Relaxed structures from a DFT study of N on F's site in MgF2 (P42/mnm)

They can include metastable forms and reference structures, such as a clean host or a free molecule. Learned potentials proposed many of the starting structures, and made any amorphous part.

A periodic cell (F51Mg26N, charge +1, atomic moments summing to 0.7 μB), relaxed in r2SCAN with forces of up to 0.27 eV/Å left:
78
Lattice="9.2388 0 -3.0447 0 4.6194 -9.1341 4.6194 9.2388 0" pbc="T T T"
F 8.255 5.522 -10.683
Mg 6.887 6.938 -10.654
Mg 11.54 11.488 -10.653
F 10.18 12.895 -10.671
F 10.153 8.368 -10.61
F 8.32 10.208 -10.573
Mg 9.253 4.638 -9.219
F 10.668 6.045 -9.182
N 1.166 6.244 -9.199
F 3.28 7.892 -9.182
F 7.81 7.886 -9.163
F 12.483 12.449 -9.158
Mg 4.698 4.576 -9.127
F 5.994 6.049 -9.137
Mg 4.662 9.301 -9.143
Mg 9.233 9.252 -9.076
F 10.648 10.63 -9.107
F 6.021 10.696 -9.146
F 7.861 12.498 -9.134
F 8.299 5.592 -7.75
F 0.917 3.784 -7.709
F 3.733 5.564 -7.654
F 5.576 3.725 -7.595
Mg 2.42 7.043 -7.58
Mg 6.91 6.984 -7.64
F 10.143 8.317 -7.59
F 5.541 8.371 -7.612
F 3.713 10.14 -7.616
F 8.311 10.166 -7.587
F 12.992 10.183 -7.605
Mg 6.937 11.599 -7.63
Mg 11.581 11.554 -7.615
Mg 9.11 4.74 -6.266
F 7.897 3.234 -6.071
F 3.214 3.269 -6.108
Mg 4.628 4.651 -6.109
F 10.638 5.943 -6.1
F 6.073 6.02 -6.098
F 7.878 7.813 -6.096
F 3.265 7.888 -6.052
Mg 4.654 9.281 -6.083
Mg 9.241 9.263 -6.085
F 6.016 10.699 -6.114
F 10.624 10.674 -6.111
Mg 2.308 2.341 -4.604
Mg 6.894 2.326 -4.58
F 0.883 3.745 -4.588
F 5.534 3.742 -4.588
F 8.424 5.433 -4.576
F 3.742 5.577 -4.595
Mg 2.317 6.937 -4.58
Mg 6.961 6.939 -4.578
Mg 11.538 6.896 -4.601
F 10.157 8.3 -4.602
F 5.586 8.368 -4.567
F 12.834 10.103 -4.635
F 8.336 10.162 -4.549
F 10.022 2.806 -3.94
F 6.007 1.4 -3.059
F 3.218 3.323 -3.106
Mg 4.662 4.69 -3.079
F 10.633 5.909 -3.089
F 6.082 6.037 -3.05
F 3.232 7.818 -3.059
F 7.891 7.812 -3.059
F 12.398 7.769 -3.06
Mg 9.301 9.185 -3.073
Mg 13.683 9.195 -3.101
Mg 4.634 9.26 -3.058
F 1.478 1.446 -3.009
F 7.752 3.278 -3.021
Mg 9.13 4.664 -2.908
Mg 2.656 2.295 -1.616
F 3.807 0.837 -1.531
F 5.49 3.716 -1.545
F 3.729 5.546 -1.548
Mg 6.934 6.993 -1.514
F 5.524 8.372 -1.528
